According to SevenNet-l3i5 (machine-learned potential), Al2TaNbO8 (Cm) (+1.2% biaxial strain in the (010) plane) has a volume of 12.4 Å³/atom.
At the r2SCAN+rVV10 level, trigonal Mo₂SSeTe₂ (P3m1, No. 156) (ε_biax = -1% in the (0001) plane) shows a volume of 22.0 Å³/atom.
According to PET-OMAD-S (machine-learned potential), Ta2Si (I4/mcm) (+0.5% biaxial strain in the (001) plane) has a volume of 15.9 Å³/atom.
According to PBEsol, monoclinic GeNiPt₃Si₃ (Pm, No. 6) (pressurized to 7.5 GPa) has a volume of 13.9 Å³/atom.
According to rev-vdW-DF2, hexagonal FIn₂Sb (P6̄m2, No. 187) (pressurized to 4 GPa) has a volume of 21.9 Å³/atom.
At the PBE level, CuAu-I AlAs₂Ga shows a volume of 23.7 Å³/atom.
At the PBE level, tetragonal O₂Zr (P4₂/nmc, No. 137) shows a volume of 11.5 Å³/atom. When it is measured, the volume is 11.16 Å³/atom (diffraction).
According to PET-OMAD-S (machine-learned potential), rhombohedral Hf₂N₄NbTi (R3m, No. 160) (ε_biax = +1% in the (0001) plane) has a volume of 10.7 Å³/atom.
At the PBEsol level, marcasite FeS₂ shows a volume of 13.1 Å³/atom. Experiment gives it a volume of 13.61 Å³/atom (diffraction).
According to MACE-MPA-0 (machine-learned potential), Mn2AuIn (P4/mmm) (+2% biaxial strain in the (110) plane) has a volume of 17.6 Å³/atom.
According to rigid-ion Morse (force field), tetragonal MgO₂Zn (P4/mmm, No. 123) (uniaxial strain ∥ [100]: -1.5%) has a volume of 9.2 Å³/atom.
According to PW91, rhombohedral CNVW (R3m, No. 160) (uniaxial strain ∥ [0001]: -2%) has a volume of 9.8 Å³/atom.
According to PBE, trigonal Au₄Cu₂Pd₃Sb₃ (P3m1, No. 156) has a volume of 21.1 Å³/atom.
At the PET-OMAD-S (machine-learned potential) level, monoclinic GeN₄Si₂ (Pm, No. 6) (uniaxial strain ∥ [010]: +3%) shows a volume of 11.3 Å³/atom.
According to LDA, monoclinic Mg₃SSe₅Zn₃ (Cm, No. 8) (ε_biax = +0.75% in the (001) plane) has a volume of 23.6 Å³/atom.
At the MACE-MPA-0 (machine-learned potential) level, cuprite-type Ag₂O (Pn3̄m, No. 224) shows a volume of 18.8 Å³/atom. As measured, it has a volume of 17.50 Å³/atom (diffraction).